Simulation summary

| Compound | Space group | Case | Method | Remark | Ionization energy [eV] | expt. |
|---|---|---|---|---|---|---|
| AlGa2AsSb2(11-20) slab | P3m1 | t_film = 8.5 Å | r²SCAN | - | 5.00 | - |
| HSnPO3 | Cc | nanosheet, number of layers: 1 | rev-vdW-DF2 | - | 6.31 | - |
| BiBe2I(11-20) slab | P3m1 | t_film = 4.1 Å | GGA-PBEsol | doubtful: the cells may differ in a second way, such as a distortion that only some of them made, so their differences needn't come from the stated change | 5.21 | - |
| CdCl2 (cadmium dichloride) | R-3m | nanosheet, 4L | HSE06@PBE | - | 8.91 | - |
| BiSbTe3 | R3m | sheet, 2 layers | LDA | - | 4.88 | - |
| 12R-plumbous iodide | R-3m | nanosheet, 2L | LDA | - | 6.48 | - |
| BAlAsBi(11-20) slab | R3m | t_film = 3.9 Å | MS2 | - | 5.20 | - |
| GaIn2PAs2(11-20) slab | P3m1 | t_film = 6.3 Å | GGA-PBEsol | - | 5.11 | - |
| ordered PbS0.5Te0.5(11-20) slab | R-3m | t_film = 8.9 Å | GGA-PBE | - | 4.76 | - |
| ordered Si0.5Ge0.5(100) slab | Pmna | 4.0 Å thick hydrogen-passivated film | HSE06@PBE | - | 5.44 | - |
| wurtzite ZnO | P63mc | (10-10) surface, 8.5 Å film | r²SCAN | - | 6.04 | ionisation energy 8 eV ((10-10) face) |
| diamond-cubic Ge | Fd-3m | (001) surface, 10.0 Å film, hydrogen-capped | rSCAN | - | 4.94 | - |
| In3PSb2(11-20) slab | P3m1 | t_film = 4.5 Å | PBE+D3 | - | 4.98 | - |
| LaYO3 (lanthanum yttriate) | P3m1 | (11-20) surface plane, t_film = 3.8 Å | HSE06@PBE | - | 5.54 | - |
| CuPt-type In0.5Ga0.5P(11-20) slab | - | t_film = 4.0 Å | GGA-PBEsol | - | 5.51 | - |
| orthorhombic caesium lead bromide(010) slab | Pnma | t_film = 4.5 Å | PBE+D3 | - | 6.26 | CsPbBr3 (Pnma): ionisation energy 5.91 eV (film, UPS) |